Simulation summary

As measured, Co (Fm-3m) has a Debye temperature of 410 K (cubic). As measured, Co (P63/mmc) has a transverse speed of sound of 3000 m/s. As measured, Co (hcp, P63/mmc) has a longitudinal speed of sound of 5798 m/s, or 5.798 km/s (polycrystal). We ran EAM (force field) on fcc Co and found that its polycrystalline longitudinal sound velocity is 5.391 km/s, its shear sound speed (polycrystalline) is 2.609 km/s and its θ<sub>D</sub> from elastic constants is 390.4 K. We ran MACE-MPA-0 (machine-learned potential) on LiZnAs [F-43m] (lattice parameters set to LiZnP values) and found that its polycrystalline longitudinal sound velocity is 5.191 km/s, its shear sound speed (polycrystalline) is 2.717 km/s and its θ<sub>D</sub> from elastic constants is 360.0 K. We ran PET-OMat-S (machine-learned potential) on MnPtNi<sub>6</sub> [Fm-3m] and found that its polycrystalline longitudinal sound velocity is 5.480 km/s, its shear sound speed (polycrystalline) is 2.921 km/s and its θ<sub>D</sub> from elastic constants is 427.4 K. When La<sub>3</sub>ScBr<sub>3</sub> [Pm-3m] is calculated with PET-OMat-S (machine-learned potential), the polycrystalline longitudinal sound velocity is 3.482 km/s, the shear sound speed (polycrystalline) is 1.935 km/s and the θ<sub>D</sub> from elastic constants is 197.2 K. When ordered Mg<sub>0.75</sub>Zn<sub>0.25</sub>Se [Pm-3m] is calculated with PBEsol+D3(BJ), the polycrystalline longitudinal sound velocity is 5.271 km/s, the shear sound speed (polycrystalline) is 3.100 km/s and the θ<sub>D</sub> from elastic constants is 383.6 K. Experiment gives AlAs (F-43m) a longitudinal speed of sound of 5.7 km/s (approximate, derived from GaAs/AlAs superlattice line frequencies with elastic model, along growth axis, Raman folded acoustic phonons). Experiment gives AlAs (cubic, F-43m) a Debye temperature of 417 K (300 K). We ran MACE-MPA-0 (machine-learned potential) on B1 AlAs and found that its polycrystalline longitudinal sound velocity is 5.369 km/s, its shear sound speed (polycrystalline) is 2.877 km/s and its θ<sub>D</sub> from elastic constants is 362.7 K. When TaCo2Al [P4/mmm] is calculated with DFT-r2SCAN, the polycrystalline longitudinal sound velocity is 5.793 km/s, the shear sound speed (polycrystalline) is 3.231 km/s and the θ<sub>D</sub> from elastic constants is 454.0 K. When Lu4As3P [Pm-3m] is calculated with DFT-PBE (remark: doubtful), the polycrystalline longitudinal sound velocity is 4.132 km/s, the shear sound speed (polycrystalline) is 2.346 km/s and the θ<sub>D</sub> from elastic constants is 274.5 K. In experiments on Mg2Sn (Fm-3m), the Debye temperature is 340 K (from elastic constants, from measured elastic constants). We ran MS2 on antifluorite Mg<sub>2</sub>Sn [Fm-3m] and found that its polycrystalline longitudinal sound velocity is 4.716 km/s, its shear sound speed (polycrystalline) is 2.713 km/s and its θ<sub>D</sub> from elastic constants is 303.8 K. We ran SevenNet-l3i5 (machine-learned potential) on pyrochlore Lu<sub>2</sub>Mn<sub>2</sub>O<sub>7</sub> and found that its polycrystalline longitudinal sound velocity is 6.381 km/s, its shear sound speed (polycrystalline) is 3.534 km/s and its θ<sub>D</sub> from elastic constants is 526.8 K. When CoNi<sub>3</sub>Cu<sub>8</sub> [Pm-3m] is calculated with SevenNet-l3i5 (machine-learned potential), the polycrystalline longitudinal sound velocity is 4.122 km/s, the shear sound speed (polycrystalline) is 0.511 km/s and the θ<sub>D</sub> from elastic constants is 72.87 K. We ran PET-MAD-S 1.6 (machine-learned potential) on cubic Pt<sub>3</sub>Al and found that its polycrystalline longitudinal sound velocity is 4.408 km/s, its shear sound speed (polycrystalline) is 2.300 km/s and its θ<sub>D</sub> from elastic constants is 312.1 K.